First-principles data

In the lab, undoped MgMoO4 (C2/m) shows a band gap of 4.97 eV (single crystal, optical absorption edge). Calculations on Mo-site In in wolframite-type MgMoO4 (1 in every 4 substituted) with GGA-PBEsol (remark: doubtful) yield a computed widest band gap in the vicinity of the Fermi level of 2.028 eV.